Simulation summary

Mg5ZnO6 (C2/m) / HSE / calculated bandgap energy 5.5 eV
RuRh16Pt7 (Cm), (110) surface / r²SCAN / specific surface energy 2.5 J/m²
Ag2HgSiTeSe3 (0 1 0) surface (Cm) / the study of adsorption in HSE06+D4 (starting from r2SCAN+rVV10's structures) / E_ads(O) from HSE06+D4 0.42 eV / E_ads(S) from HSE06+D4 0.41 eV / ΔE_O* − ΔE_S* at the HSE06-D4 level 0.004 eV
magnesium metasilicate post-perovskite (Cmcm) / r2SCAN, harmonic / lowest zone-center optical phonon frequency from r2SCAN (imaginary modes shown as negative) 207 cm⁻¹ / highest Γ-point phonon frequency without LO-TO splitting (r2SCAN) 828 cm⁻¹ / r2SCAN frequency of the softest cell-doubling mode (imaginary shown as negative) 110 cm⁻¹ / max. imag. phonon freq. (r2SCAN, listed as negative, 0 if none) 0 cm⁻¹ / maximum phonon energy ħω_max (r²SCAN) 948 cm⁻¹ / average phonon frequency ⟨ω⟩ calculated with r2SCAN 489 cm⁻¹; vs lab value: MgSiO3 (R-3): highest zone-centre phonon = 802 cm⁻¹ (powder, 293 K, Raman spectroscopy)
Sr2BiVO6 (Cmc21) / HSE / calculated bandgap energy 4.2 eV
YInTe3 (C2/m) / r2SCAN+rVV10 / bulk modulus 38 GPa
Ca3Ga2P4 (C2/c), H_i / the study of a defect in DD-RSH-CAM (with r2SCAN+rVV10's lattice and size correction) / DD-RSH-CAM donor transition level below the conduction band minimum 1.21 eV / defect acceptor level above the VBM (DD-RSH-CAM) 0.64 eV / DD-RSH-CAM depth of the defect's deepest level from the nearer band edge 0.64 eV / DD-RSH-CAM formation energy of H_i⁺ at the VBM referenced to H2 gas 0.80 eV
NaGdTiO4 (Pbcm) / r2SCAN+U+rVV10 / maximum magnetic moment on an individual atom 6.83 Bohr magnetons / magnetization 0.00 T / energy of the lowest non-ferromagnetic order relative to the ferromagnetic state -3 meV per magnetic atom
Fe3CoGa (R-3m), elements: metals / r²SCAN / E_form of the lowest-energy stoichiometric antisite pair -0.12 eV
Y2PdZn (Amm2) / r²SCAN / ρ_calc 6.33 g/cc / decomposition energy ΔE_d (compound minus competing phases) 21 meV/atom / cohesive energy per atom 4.09 eV per atom / N(E_F) 0.86 per eV per atom
Sr2AuSb (Fm-3m) / G0W0@r2SCAN (with r2SCAN's spin-orbit coupling added) / calculated E_g^dir (G0W0+SOC) 0.80 eV / calculated difference between the direct and fundamental band gaps (G0W0+SOC) 0.00 eV
Nb5Mo5Si6 (1 0 -1) surface (Cm) / r²SCAN / specific surface energy 2.7 J/m²
La15YGa16O48 (R32) / HSE / volume per atom 12 Å³ per atom
BeHfTe (P63/mmc) / r2SCAN+rVV10 / E_form -0.5 eV per atom
CsMgCl3 (P63/mmc) / r2SCAN+rVV10 / net magnetization 0.0 μB per atom
Sr3Ga2O6 (P21/c) / HSEsol / net magnetization 0.0 μB per atom